First-principles data

Formula; Symmetry; System; Theory; Remark; Result; lab value
(11-20) PbS surface; P63mc; t_film = 8.2 Å; r2SCAN; -; E_vac − E_CBM 3.34 eV; PbS (Fm-3m): electron affinity 4.6 eV (300 K)
(11-20) PbCdSeTe surface; R3m; t_film = 6.5 Å; HSE06; -; calculated smallest direct gap 2.441 eV; -
Cs2AgAuO2; Fmmm; -; SevenNet-l3i5 (machine-learned potential); -; "isotropic shear modulus μ (Hill approximation) 8.61 GPa; Hill Young's modulus EH 22.96 GPa; maximum phonon frequency at Γ (simulation cell) 503.2 cm^-1; formation energy referenced to the I4/mmm phases of CsAuO and CsAgO -9.549 meV/atom; ν (Hill average) 0.333; longitudinal acoustic velocity (polycrystalline average) 2.430 km s⁻¹"; -
InAl5N6; Cm; -; HSE06@PBE; -; calculated electronic band gap 3.88 eV; -
SnAsSe3; R-3; sheet, 1 layer; PET-MAD-S 1.6 (machine-learned potential); doubtful: it includes the strain energy of another functional's geometry; E_form -0.13 eV per atom; -
Sr2H2ClBr; P4mm; neutral Br self-interstitial, 24-atom supercell; PBE+D3(BJ); doubtful; "total magnetization of the cell 0.000 μ_B; maximum site-projected spin moment 0.000 μ_B"; -
InGaTe2; R-3m; neutral Ga vacancy, 28-atom cell; LDA; -; density of electronic states g(E) within roughly 0.4 eV on either side of the Fermi level 0.354 states/eV per atom; -
InGaAl2Se6; R3; -; LDA; -; E_form -0.63 eV per atom; -
(11-20) GaAl3As3Bi surface; R3m; t_film = 10.3 Å; r2SCAN; -; "mean nearest-neighbour distance 2.479 Å; slab thickness d between the centres of the outermost atoms 9.618 Å; shortest interatomic distance d_min 2.415 Å"; -
InGa3P2Sb2; Cm; -; PBE; doubtful: the gap is so narrow that the bands may be crossed or inverted; calculated electronic band gap 0.14 eV; -
K2PbP3; R-3m; -; PBE; -; volume per atom 24.5 Å³/atom; -
ScInN2; R-3m; (11-20) surface, 14.8 Å film; r2SCAN; -; VBM depth below vacuum 4.30 eV; -
YLu2ScO6; R3; -; PBEsol; -; "ρ 6.857 g/cm3; mean nearest-neighbour distance 2.142 Å; a-axis lattice constant 5.620 Å; length of lattice vector c 15.40 Å; mean bond length at the Sc site for 6-fold coordination 2.151 Å; mean bond length at the Lu site for 6-fold coordination 2.223 Å"; -
PtTe2; P-3m1; -; PBEsol; -; density of electronic states g(E) within roughly 0.4 eV on either side of the Fermi level 0.380 states/eV per atom; -
delafossite LaCuO2; R-3m; neutral Cu interstitial, under -1.5% of biaxial strain in the (0001) plane (on the ordered crystal's own axes), 28-atom cell; PBE+D4; -; "calculated largest gap near EF 1.408 eV; calculated energy gap between occupied and unoccupied states 0.173 eV"; -
skutterudite IrSb3; -; Pd incorporated on the Ir sublattice, substitution level 1/8; r2SCAN; -; "a-axis lattice constant 9.356 Å; ⟨dNN⟩ (dopant site, 6-fold coordination) 2.673 Å; lattice volume change on a per-atom basis 0.912 %"; -
PtPdSi2; P21/m; (010) surface, 5.3 Å film; PBEsol; -; density of electronic states g(E) within roughly 0.2 eV on either side of the Fermi level 0.408 states/eV per atom; -
K2FCl; Pma2; -; PBE+D3(BJ); doubtful; hole effective mass (harmonic mean over directions) 4.768 m0; -
KCoO2; Cmme; -; HSE06; -; "calculated largest gap near EF 3.200 eV; calculated energy gap between occupied and unoccupied states 3.200 eV; maximum site-projected spin moment 2.740 μ_B"; -
Li2TaNbO6; R3; W incorporated on the Ta sublattice, substitution level 1/4; revPBE; doubtful; "total magnetization of the cell 0.321 μ_B; maximum site-projected spin moment 0.140 μ_B"; -
Co; -; (0001) film, about 12 Å thick, with Ru for the outermost Co; PW91; -; magnetization M 0.88 μ_B/atom; -
SnSiGe2; R3m; -; rev-vdW-DF2; doubtful; density of electronic states g(E) within roughly 0.2 eV on either side of the Fermi level 0.061 states/eV per atom; -
GaAlAs2; -; (11-20) thin film, ~8 Å thick ({110} of the parent cubic lattice), outermost As replaced by Sb; HSE06@PBE; -; calculated smallest direct gap 1.522 eV; -
cubic Hf3N4; -; neutral Li interstitial defect, N-rich environment, 28 atoms per supercell; PBEsol; -; ΔEf 3.97 eV; -
MgO; Fm-3m; (110) surface, 7.5 Å film; PW91; doubtful: it includes the strain energy of another functional's geometry; surface energy 2.17 J/m²; MgO (Fm-3m): mean surface energy 1 J/m² (298 K)
GeH; -; neutral Ge vacancy in a sheet, 36-atom supercell; optB86b-vdW; -; VBM depth below vacuum 5.03 eV; -
α-PtO2; P-3m1; sheet, 3 layers; rev-vdW-DF2; -; hole effective mass (harmonic mean over directions) 1.962 m0; -
phenacite-type Ge3N4; -; neutral N vacancy (site 2 of 2), 28-atom supercell; PBEsol; -; "calculated largest gap near EF 1.233 eV; calculated energy gap between occupied and unoccupied states 0.000 eV"; -
YCo2B2; Fmmm; -; MACE-MPA-0 (machine-learned potential); -; volume per atom 11.9 Å³/atom; YCo2B2 (I4/mmm): volume 11.84 Å³/atom (diffraction)
ScSbSeTe2; -; 2D slab; PBEsol; doubtful; E_vac − E_CBM 4.03 eV; -
Sr2ZrTiO6; I4/m; -; SevenNet-0 (machine-learned potential); -; formation energy referenced to the I4/mcm phases of SrTiO3 and SrZrO3 8.324 meV/atom; -
In2S3; R-3c; (0001) surface, 11.7 Å film; PBEsol; -; VBM depth below vacuum 6.76 eV; -